DFT results

Task: estimate the GGA-PBE result for ordered NaTa0.5Nb0.5O3 in #148 (-3% uniaxial strain along [0001]).
Answer: volume 12 Å³ per atom

Q: What does GGA-PBE give for BaGaSnH in #156?
A: The volume is 25 Å³ per atom.

Task: estimate the PET-OMat-S (machine-learned potential) result for NaCuCl2 in P4/mmm.
Answer: volume 19 Å³ per atom

Q: What does PET-OMat-S (machine-learned potential) give for Cd4MnS5 in R3m?
A: The volume is 25 Å³ per atom.

Task: estimate the GGA-PBE result for BaSrHf2O6 in I-42m (-1% biaxial strain in the (110) plane).
Answer: volume 14 Å³ per atom

Task: estimate the GGA-PBE result for Ta2N2PBr in #7.
Answer: volume 20 Å³ per atom

Q: What does GGA-PBEsol give for ordered W0.375Mo0.625N in #187 (+0.75% uniaxial strain along [0001])?
A: The volume is 10 Å³ per atom.

Q: What does r²SCAN give for RuGa in #62?
A: The volume is 15 Å³ per atom.
Measurements on RuGa (Pm-3m) find a volume of 13.64 Å³/atom (diffraction).

Task: estimate the r2SCAN+D3(BJ) result for 1T-ZrSe2 in #164.
Answer: volume 26 Å³ per atom

Q: What does GGA-PBEsol give for Hf2ZrTiO8 in I-42m (-1% uniaxial strain along [110])?
A: The volume is 11 Å³ per atom.

Q: What does PET-OMAD-S (machine-learned potential) give for MgRuP2 in #160 (at 2 GPa)?
A: The volume is 20 Å³ per atom.

Task: estimate the PET-OMAD-S (machine-learned potential) result for Al6PAs3Sb2 in #8 (at 4 GPa).
Answer: volume 23 Å³ per atom

Q: What does r²SCAN give for GaMgInO4 in #160?
A: The volume is 12 Å³ per atom.

Task: estimate the PBE+D3(BJ) result for wurtzite AlSb.
Answer: volume 29 Å³ per atom
Experiment gives AlSb (F-43m) a volume of 28.86 Å³/atom (diffraction).

Q: What does RPBE give for CeAl4 in #139?
A: The volume is 21 Å³ per atom.

Task: estimate the GGA-PBEsol result for GeTaCSn in #156.
Answer: volume 18 Å³ per atom